Computed values

TlNb₆S₈ in P3̄, no. 147 was studied in r2SCAN, where its volume equals 18.4 Å³/atom.

Within BEEF-vdW, TiCoGa₅ in P4/mmm, no. 123 is found to have a volume of 15.7 Å³/atom.

MgZnS₂ in I4̄2d, no. 122 was studied in r2SCAN, where its volume equals 21.1 Å³/atom.

Within r²SCAN+rVV10, TlGaF4 in Pnma is found to have a volume of 14.1 Å³/atom.

NpBi2 in P21/m was studied in r2SCAN, where its volume equals 30.6 Å³/atom.

Dy6Ni16Ga7 in Fm-3m was studied in r2SCAN, where its volume equals 14.6 Å³/atom.

Zr₅Ga₂Si in I4/mcm, no. 140 was studied in r2SCAN, where its volume equals 19.6 Å³/atom.

Tb2W2Si2C in C2/m was studied in PBEsol, where its volume equals 17.3 Å³/atom.

CsLaRu₄P₄ in P4/mmm, no. 123 was studied in PBE, where its volume equals 20.6 Å³/atom.

ScOI in C2/m was studied in HSE06+D3, where its volume equals 21.3 Å³/atom.

Nb₅Te₄ in I4/m, no. 87 was studied in r2SCAN, where its volume equals 22.2 Å³/atom. When it is measured, the volume is 21.63 Å³/atom (diffraction).

Ba₄Ge₄H in Pmmn, no. 59 was studied in r²SCAN+rVV10, where its volume equals 29.6 Å³/atom.

CsHf₂N₃ in P6₃/mmc, no. 194 was studied in r²SCAN+rVV10, where its volume equals 15.1 Å³/atom.

NaBaSb in P4/nmm was studied in r²SCAN+rVV10, where its volume equals 34.9 Å³/atom.

Sr3Pd2As2 in Imm2 was studied in r2SCAN, where its volume equals 26.2 Å³/atom.

ZrNCl in P4/nmm, no. 129 was studied in r²SCAN+D4, where its volume equals 23.3 Å³/atom. When ZrNCl (R-3m) is measured, the volume is 17.29 Å³/atom (diffraction).